formula  symmetry  case  functional  remark  result  measured
ordered MgSb0.5P1.5  Cmc21  -  hybrid DFT (HSE06)  -  calculated smallest direct gap 1.992 eV; directionally averaged hole effective mass (harmonic mean) 0.353 m₀  -
ordered Si0.5Sn0.5  P-3m1  uniaxial strain ∥ [11-20]: +2%, transverse dimensions constant  hybrid DFT (HSE06)  doubtful  calculated smallest direct gap 0.682 eV  -
wurtzite-kesterite Ag2ZnSiS4  -  -  PBEsol+D3  -  calculated smallest direct gap 1.991 eV  band gap = 3.28 eV (monoclinic, direct)
C10H10AuN2S8  P-1  -  DFT (LDA)  -  calculated smallest direct gap 0.286 eV  -
In6AsP5  P31m  +4.5% shear strain between [11-20] and [1-100]  DFT (r2SCAN)  -  calculated smallest direct gap 0.791 eV  -
lead cadmium sulfide Pb3Cd2S5  I4/mmm  -  HISS+SOC  -  calculated smallest direct gap 0.822 eV; directionally averaged hole effective mass (harmonic mean) 0.203 m₀  -
MgSc2S4  R-3m  on the lattice of MgAl2S4  HSE06+D3  -  calculated smallest direct gap 2.788 eV  unstrained MgSc2S4 (Fd-3m): band gap = 3.0 eV (powder, 300 K, optical)
ordered Cs0.5Rb0.5Br0.5I0.5  P4/mmm  uniaxial strain ∥ [100]: -3%, transverse dimensions constant  B3PW91  -  calculated smallest direct gap 5.443 eV  -
sulfur dioxide  Aea2  P = 0.5 GPa  DD-r2SCANH  -  calculated smallest direct gap 7.678 eV  -
Ga3PAsSb  P3m1  +2% [0001] uniaxial strain  hybrid DFT (HSE06)  -  calculated smallest direct gap 0.219 eV  -
carbon tetrachloride  I-42m  -  GW (G₀W₀@HSE06)  -  calculated smallest direct gap 8.794 eV; median optical transition energy 15.82 eV  -
calcium zinc sulfide Ca2ZnS3  P-3m1  -  r2SCAN+SOC  -  calculated smallest direct gap 3.372 eV  -
scandium chloride  P21/c  P = 8 GPa  rev-vdW-DF2  -  calculated smallest direct gap 2.732 eV  -
BeNa2GeO4  I-4  -  r2SCAN0  -  calculated smallest direct gap 7.087 eV  -
aluminum indium selenide AlIn2Se3  P1  +2.4% [010] uniaxial strain  rev-vdW-DF2  -  calculated smallest direct gap 0.517 eV  -
cesium mercury selenide Cs2HgSe2  C2/m  at the lattice parameters of Cs2HgPo2  hybrid DFT (HSE06)  doubtful: a control may not isolate what it is meant to, or may not be quite as described  calculated smallest direct gap 2.760 eV  Cs2HgSe2 (Pbam): optical gap = 3.0 eV (at an unstated temperature, by diffuse reflectance, on a powder)